First-principles data

LaH in P63/mmc by LDA -> volume 16.7 Å^3/atom
KCl by GGA-PBE -> volume 32.0 Å^3/atom; vs observed: volume = 31.08 Å³/atom (298 K, diffraction)
LiTiTe2 in P-3m1 by MACE-MPA-0 (machine-learned potential) -> volume 23.6 Å^3/atom
B2 RuAl, -2.25% equibiaxial strain in (111) by GGA-PBE -> volume 13.2 Å^3/atom; vs observed: unstrained RuAl (Pm-3m): volume = 13.39 Å³/atom (diffraction)
Ir, +1.5% equibiaxial strain in (001) by LDA -> volume 14.2 Å^3/atom; vs observed: unstrained Ir (Fm-3m): volume = 14.15 Å³/atom (diffraction)
TaWTiRu in F-43m by MACE-MPA-0 (machine-learned potential) -> volume 15.9 Å^3/atom
Hf2TiN3 in P-3m1 by GGA-PBEsol -> volume 10.7 Å^3/atom
CdTe in Cmc21 by GGA-PBEsol -> volume 34.2 Å^3/atom; vs observed: CdTe (F-43m): volume = 34.01 Å³/atom (diffraction)
rock-salt YSe in Fm-3m, -1% equibiaxial strain in (001) by GGA-PBEsol -> volume 22.6 Å^3/atom; vs observed: unstrained YSe (Fm-3m): volume = 23.19 Å³/atom (diffraction)
B3 AlP, uniaxial [111] strain of +1% by PET-OMAD-S (machine-learned potential) -> volume 20.6 Å^3/atom
scheelite-type NaO4Re by PET-OMAD-S (machine-learned potential) -> volume 14.0 Å^3/atom
AlAs, uniaxial [001] strain of -0.5% by r²SCAN -> volume 22.8 Å^3/atom; vs observed: unstrained AlAs (F-43m): volume = 22.67 Å³/atom (diffraction)
AlB2-type TiB2 in P6/mmm, at 5 GPa by GGA-PBEsol -> volume 8.2 Å^3/atom; vs observed: TiB2 (P6/mmm) at ambient pressure: volume = 8.59 Å³/atom (diffraction)
calcite-type AlBO3 in R-3c by GGA-PBE -> volume 8.2 Å^3/atom; vs observed: volume = 7.91 Å³/atom (diffraction)
NaCl-type LaS, +3% equibiaxial strain in (001) by GGA-PBEsol -> volume 25.8 Å^3/atom; vs observed: unstrained LaS (Fm-3m): volume = 24.24 Å³/atom (diffraction)
smithsonite (ZnCO3) in R-3c by MACE-MPA-0+D3(BJ) (machine-learned potential) -> volume 9.7 Å^3/atom; vs observed: volume = 9.39 Å³/atom (diffraction)
fluorite CaF2, -1% equibiaxial strain in (001) by GGA-PBE -> volume 13.8 Å^3/atom; vs observed: unstrained CaF2 (Fm-3m): volume = 13.59 Å³/atom (diffraction)
B2 MgRh by optB88-vdW -> volume 15.3 Å^3/atom; vs observed: volume = 14.88 Å³/atom (diffraction)
Ti2AlN in P63/mmc by AM05 -> volume 12.9 Å^3/atom
cubic ZnS, +3% equibiaxial strain in (001) by GGA-PBEsol -> volume 19.6 Å^3/atom; vs observed: unstrained ZnS (F-43m): volume = 19.84 Å³/atom (diffraction)
matlockite (PbFCl) in P4/nmm by r²SCAN -> volume 20.4 Å^3/atom; vs observed: volume = 20.31 Å³/atom (diffraction)
KBrF4 in I4/mcm by PET-OMAD-S (machine-learned potential) -> volume 17.8 Å^3/atom; vs observed: volume = 17.63 Å³/atom (diffraction)
LiF in Fm-3m, at 15 GPa by GGA-PBEsol -> volume 6.9 Å^3/atom; vs observed: LiF (Fm-3m) at ambient pressure: volume = 8.17 Å³/atom (diffraction)
InSb by r2SCAN+D3(BJ) -> volume 34.5 Å^3/atom; vs observed: volume = 34.12 Å³/atom (diffraction)